Calculated properties

Crystal	Space group	Case	lab value	Functional	Remark	Highest zone-center phonon frequency [cm-1]
rhombohedral Ni<sub>3</sub>Se<sub>2</sub>	R32, rhombohedral	(0001) biaxial strain, ε = -0.5%	-	DFT-PBEsol	without LO-TO splitting	290
tetragonal ZnO	P4<sub>2</sub>/mnm, tetragonal	-	ZnO (P63mc): highest zone-centre phonon = 552 cm⁻¹ (the silent B1 mode, at 10 K, by inelastic neutron scattering, on a single crystal)	DFT-PBE	without LO-TO splitting	550
NaGaS2	I4/mcm	-	-	DFT-r2SCAN	without LO-TO splitting	408
rhombohedral CoNi<sub>2</sub>WO<sub>6</sub>	R3, rhombohedral	-	-	SevenNet-l3i5 (machine-learned potential)	without LO-TO splitting	730
cubic perovskite SrTiO<sub>3</sub>	-	uniaxially strained by -1.5% along [001]	unstrained SrTiO3 (cubic perovskite, Pm-3m): highest zone-centre phonon = 546 cm⁻¹ (earlier experimental reports)	AM05	without LO-TO splitting	560
tetragonal BaTiO<sub>3</sub>	-	(100) biaxial strain, ε = -1%	unstrained BaTiO3 (P4mm): highest zone-centre phonon = 515 cm⁻¹ (single crystal, Raman)	DFT-r2SCAN	without LO-TO splitting	542
cubic AgRu<sub>3</sub>	Pm-3m, cubic	in the Ru<sub>3</sub>Rh lattice	-	PET-OMat-S (machine-learned potential)	without LO-TO splitting	243
orthorhombic IrPtCu<sub>2</sub>Al<sub>8</sub>	C222, orthorhombic	-	-	MACE-MPA-0 (machine-learned potential)	without LO-TO splitting	332